hexagonal V3Ta2N5 (P-6m2); GGA-PBEsol; bulk modulus 351 GPa
tetragonal RuSrBa2O6 (I4/m), biaxial ε∥ = -0.5%, (001) plane; GGA-PBEsol (remark: not the ground state); lowest optical phonon at the zone centre (negative if imaginary) 42.54 cm⁻¹
rhombohedral Cd5MgTe6 (R3); r²SCAN (remark: without LO-TO splitting); highest zone-center phonon 241 cm⁻¹
triclinic GaInZnSe3Te (P1); SevenNet-l3i5 (machine-learned potential) (remark: without LO-TO splitting); highest zone-center phonon 221 cm⁻¹
tetragonal Al3Fe2Mn (P4/mmm), under 8 GPa pressure; GGA-PBEsol; change in volume -4.079 %
epsilon-Ti2N (P42/mnm); PET-MAD-S 1.6 (machine-learned potential); highest zone-centre vibration of the computed cell 633.1 cm⁻¹
tetragonal ZnCa4Se5 (I-4m2); HSE; calculated band gap 2.99 eV
Ag2CdSe4 (I41/a); HLE17; density of states within about 0.4 eV of the Fermi level 0.447 states/eV per atom
monoclinic Zn3HgTeS3 (Cm); r2SCAN+D3(BJ); hole mass (harmonic mean over directions) 0.316 m_e; energy of mixing from HgZn3S4 and HgZn3Te4 in the Cm structure 29.84 meV/atom
orthorhombic IrV (Cmcm); HSE; calculated band gap 0.00 eV
In4SbAs3 (Pm-3m); LAK; density of states within about 0.2 eV of the Fermi level 0.609 states/eV per atom
In2BP2Sb (P3m1); HSE; volume 23.6 Å³ per atom
NaIn3P2Te2 (P-4m2); GGA-PBEsol (remark: doubtful: the cell is unstable against strain in DFT); elastic constant C11 72.67 GPa; elastic constant C12 14.51 GPa; elastic constant C13 28.74 GPa; elastic constant C33 57.25 GPa; elastic constant C44 -6.49 GPa
ZrS3 (P21/m), +1.5% uniaxial strain along [100]; r2SCAN+D3(BJ); energy relative to the unstrained cell 1.374 meV/atom; uniaxial stress, positive in tension 1.476 GPa
K2Na2PbO4 (C2/m); r²SCAN; lowest optical phonon at the zone centre (negative if imaginary) 93.59 cm⁻¹
tetragonal Zr2Sc8CdMg (I4/mmm); HSE; density of states within about 0.4 eV of the Fermi level 1.034 states/eV per atom
rhombohedral AlGa3N2P2 (R3m); r2SCAN+rVV10; volume 15.5 Å³ per atom
trigonal In6PN4Sb (P3m1); PET-MAD-S 1.6 (machine-learned potential) (remark: without LO-TO splitting); highest zone-center phonon 563 cm⁻¹
orthorhombic Cu2CdBaO4 (Cmmm); LDA+U; calculated band gap 0.00 eV
orthorhombic lanthanum nickel carbide (Amm2); HSE; calculated band gap 0.00 eV; vs experiment: band gap 0 eV (a metal, no gap)
Sn4PbSi3 (R3m); HSE (remark: without LO-TO splitting); highest zone-center phonon 449 cm⁻¹
Sc3Tl2InTe6 (C2/m); GGA-PBEsol; shear modulus (Hill average) 23.63 GPa; Young's modulus (Hill average) 58.70 GPa; highest zone-centre vibration of the computed cell 236.9 cm⁻¹; energy of mixing from ScInTe2 and ScTlTe2 in the R-3m structure 1.068 meV/atom; Poisson's ratio (Hill average) 0.242; longitudinal speed of sound in a polycrystal 3.237 km/s
trigonal Mo2SSe2Te (P3m1); DFT-LDA; density of states within about 0.2 eV of the Fermi level 0.366 states/eV per atom
orthorhombic SnSr3Se4 (Cmmm); r²SCAN; formation energy -1.86 eV per atom